First-principles data

1. Mn3Cr2F12 (R-3): r²SCAN+U theoretical least direct gap 2.77 eV
2. LaYNb2O8 (I-4): HSE theoretical least direct gap 5.61 eV
3. cuprous aluminum tetrabromide (P-42c): r²SCAN theoretical least direct gap 2.81 eV; vs measured: optical gap 4.39 eV (powder, diffuse reflectance onset)
4. cotunnite-type calcium dihydride (Pnma): GGA-PBE theoretical least direct gap 3.71 eV
5. KC2N3 (P1): HSE theoretical least direct gap 4.05 eV
6. Tl2LuYTe4 (I-42m): HSE theoretical least direct gap 1.64 eV
7. Ca2MgCu3As3 (P6_3/mmc): HSE theoretical least direct gap 1.03 eV
8. GeHCl3 (Pnma): r²SCAN+rVV10 theoretical least direct gap 5.35 eV
9. Rb5Sn2I3 (C2): HSE theoretical least direct gap 1.59 eV
10. Ga2AlTe3 (C2/m): HSE theoretical least direct gap 1.63 eV
11. CuBS2 (C222): r²SCANh theoretical least direct gap 2.64 eV, density 4.09 g/cm³, energy above competing phases 43 meV/atom; vs measured: CuBS2 (I-42d): optical gap 3.61 eV (at an unstated temperature, by diffuse reflectance, on a powder)
12. BaAgP (P6_3/mmc): HSE theoretical least direct gap 1.11 eV, density 5.84 g/cm³, energy above competing phases -70 meV/atom
13. Cs2LiScF6 (Fm-3m): HSE theoretical least direct gap 9.23 eV, density 4.33 g/cm³
14. KThCl3F2 (Pnma): r²SCAN+rVV10 theoretical least direct gap 4.43 eV
15. Li2AlMoO4 (P4122): r²SCAN+U theoretical least direct gap 4.21 eV
16. SrMnBeAs2 (P4/nmm): HSE theoretical least direct gap 1.17 eV
17. germanium(II) fluoride (P4_12_12): GGA-PBE theoretical least direct gap 4.38 eV
18. SrAgSb (P6_3/mmc): HSE theoretical least direct gap 0.89 eV
19. Rb2IBr (R-3m): HSE theoretical least direct gap 4.88 eV
20. Ac3NS3 (Pmmn): HSE theoretical least direct gap 2.33 eV
21. Li3PrAs2 (P-3m1): HSE (remark: 4f levels left out) theoretical least direct gap 1.30 eV
22. BaSrAlRuO6 (F-43m): r²SCAN theoretical least direct gap 0.93 eV
23. Li3MgCd2P3 (P3m1): HSE theoretical least direct gap 1.87 eV
24. Cs3AgF6 (I4/mmm): HSE theoretical least direct gap 2.20 eV